{"compound": "C6H6O7", "space_group": "P2_12_12_1, no. 19", "system": "at a pressure of 2 GPa", "method": "evGW@r²SCAN", "theoretical band gap [eV]": 8.77}
{"compound": "Ca2Fe2Pb2C", "space_group": "C2/m", "system": "-4.5% biaxial strain in the (001) plane", "method": "DFT-r2SCAN", "density of states within about 0.2 eV of the Fermi level [states/eV per atom]": 0.573, "energy relative to the unstrained cell [meV/atom]": 28.43, "mean in-plane stress, positive in tension [GPa]": -4.815}
{"compound": "2H-NbS2", "space_group": "P63/mmc", "system": "+2% uniaxial strain along [11-20]", "method": "LDA+SOC", "density of states within about 0.2 eV of the Fermi level [states/eV per atom]": 0.925}
{"compound": "Mo3Co4Ni5", "space_group": "P4/mmm", "system": "-1.5% uniaxial strain along [110]", "method": "DFT-r2SCAN", "lattice constant a [Å]": 3.535, "lattice constant c [Å]": 10.96, "density [g/cm³]": 9.908, "mean distance to the nearest neighbour [Å]": 2.477, "shortest distance from Ni to its first shell of neighbours [Å]": 2.477, "longest distance from Ni to its first shell of neighbours [Å]": 2.597}
{"compound": "YNiPb", "space_group": "P6_3/mmc, no. 194", "method": "r²SCAN+rVV10", "formation energy [eV per atom]": -0.48}
{"compound": "WGaI6", "space_group": "F-43m, no. 216", "method": "PET-MAD-S 1.6 (machine-learned potential)", "lowest optical phonon at the zone centre (negative if imaginary) [cm⁻¹]": -72.91}
{"compound": "Co2PtAl4", "space_group": "R-3m, no. 166", "method": "EAM (force field)", "elastic constant C11 [GPa]": 149.5, "elastic constant C12 [GPa]": 97.72, "elastic constant C13 [GPa]": 60.60, "elastic constant C33 [GPa]": 99.51, "elastic constant C44 [GPa]": 2.59}
{"compound": "CrRh6Pt", "space_group": "P4/mmm, no. 123", "method": "PBEsol+DMFT", "theoretical band gap [eV]": 0.00}
{"compound": "VFe", "space_group": "P4/nmm, no. 129", "measured": "VFe (Pm-3m): volume 12.32 Å³/atom (diffraction)", "method": "DFT-r2SCAN", "remark": "doubtful", "volume [Å³ per atom]": 12.4}
{"compound": "Sb3As5O14", "space_group": "P-1, no. 2", "method": "SevenNet-l3i5+D3(BJ) (machine-learned potential)", "volume [Å³ per atom]": 13.4}
{"compound": "Co6BSiGe", "space_group": "P-6, no. 174", "system": "FM state", "method": "RPA@PBEsol", "remark": "doubtful: it includes the strain energy of another functional's geometry", "formation energy [eV per atom]": -0.13}
{"compound": "Nb8Pd", "space_group": "Fmmm, no. 69", "method": "MACE-MPA-0 (machine-learned potential)", "shear modulus (Hill average) [GPa]": 37.50, "Young's modulus (Hill average) [GPa]": 105.3, "Poisson's ratio (Hill average)": 0.403, "longitudinal speed of sound in a polycrystal [km/s]": 5.136, "transverse speed of sound in a polycrystal [km/s]": 2.068, "elastic Debye temperature [K]": 266.7}